Calculated properties

Within r²SCAN, tetragonal BaO2 (I4/mmm) is found to have an area-averaged γ of the equilibrium crystal shape (ECS) of 0.43 J/m², a Wulff area fraction of the main facet family of 58 %, a Wulff shape flatness of 1.43, an elongation of the equilibrium morphology of 1, a sphericity of the equilibrium crystal shape of 0.79 and a formation energy of a 5 nm nanoparticle of -2.020 eV/atom.
CuNi2S4 (Fd-3m) was studied in r²SCAN, where its theoretical density equals 4.72 g/cm³, its signed distance to the hull of all other phases (positive above) equals -12 meV per atom, its cohesive energy per atom equals 4.01 eV/atom and its D(EF) equals 0.41 per eV per atom. In experiments on it, the density is 4.76 g/cm³ (fletcherite).
Within r2SCAN+U, Fe11O12 (P-1) is found to have a volume of 10.3 Å³/atom.
Zr3Si2C2 (P63/mmc) was studied in r²SCAN, where its theoretical density equals 5.27 g/cm³, its signed distance to the hull of all other phases (positive above) equals 215 meV per atom, its cohesive energy per atom equals 6.62 eV/atom and its D(EF) equals 0.22 per eV per atom.
Within the study of adsorption in HSE06 (starting from r2SCAN+rVV10's structures), the (001) surface plane of Na2CuIn3Hf3S12 (P-1, #2) (slab: large) is found to have a ΔE_ads(CO) at the HSE06 level of -0.86 eV.
Within r²SCAN, CuSbSe (Pmn21, #31) is found to have a theoretical density of 6.84 g/cm³, a signed distance to the hull of all other phases (positive above) of 62 meV per atom, a cohesive energy per atom of 3.09 eV/atom and a D(EF) of 0.34 per eV per atom.
Within r²SCAN, magnesium niobate (P-31m, #162) is found to have a volume of 11.6 Å³/atom. In the lab, MgNb2O6 (Pbcn) shows a volume of 11.31 Å³/atom (diffraction).
Within r²SCAN, the (103) surface plane of ThCu2Si2 (I4/mmm, #139) is found to have a vacuum work function of 3.78 eV.
CaHf2O5 (Cmcm) was studied in r²SCAN, where its total magnetic moment per atom equals 0.00 μB/atom.
Within r²SCAN, Y3Pd20Si6 (Fm-3m, #225) is found to have a compression modulus of 167 GPa.
Ti5N4 (C2/c, #15) was studied in r²SCAN, where its theoretical density equals 5.20 g/cm³, its cohesive energy per atom equals 6.54 eV/atom and its D(EF) equals 0.361 per eV per atom.
The (010) surface of K2Zn3O4 (C2/c) was studied in r²SCAN, where its γ_surf equals 0.56 J/m².
Within r2SCAN+rVV10, LiRa2PO2N2 (Cmc21, #36) is found to have a volume of 15.6 Å³/atom.
Within r2SCAN+rVV10, Bi2MgTe4 (Cmc21, #36) is found to have a computed electronic band gap of 1.22 eV.
RuW18S35 (P3m1, #156) was studied in vdW-DF3-opt2, where its E_form equals -0.81 eV/atom.
The (103) surface plane of La3CBi (Pnma, #62) was studied in r²SCAN, where its vacuum work function equals 2.84 eV.
Si3CO4 (C2/c, #15) was studied in DD-RSH-CAM, where its offset of the lowest direct gap above the band gap calculated with DD-RSH-CAM equals 0.00 eV.
Within r²SCAN, the (0001) surface plane of FeCo2Pd6 (P-31m, #162) is found to have a vacuum work function of 4.61 eV.
ThHf2N2 (R-3m) was studied in r²SCAN, where its theoretical density equals 12.67 g/cm³, its signed distance to the hull of all other phases (positive above) equals 93 meV per atom, its cohesive energy per atom equals 7.09 eV/atom and its D(EF) equals 0.61 per eV per atom.
Within r²SCAN, TaAlSi (Fdd2, #43) is found to have a modulus of rigidity of 104 GPa and a Young's modulus of 260 GPa.
Within GGA-PBEsol, Ti2Al5Ge (Cmmm, #65) is found to have a volume of 15.4 Å³/atom.
Ca7Mn16BeAs16 (Cm, #8) was studied in HSE06, where its E_form equals -0.83 eV/atom.
KCo4Ga6 (P4/mmm) (no spin) was studied in r²SCAN, where its theoretical density equals 6.34 g/cm³, its cohesive energy per atom equals 3.39 eV/atom and its D(EF) equals 0.418 per eV per atom.
Within G0W0 from r2SCAN, moissanite-6H (silicon carbide) is found to have a computed Eg^G₀W₀ of 3.26 eV. Experimentally, it has a band gap of 3.0 eV (6H, UV-Vis-NIR transmission).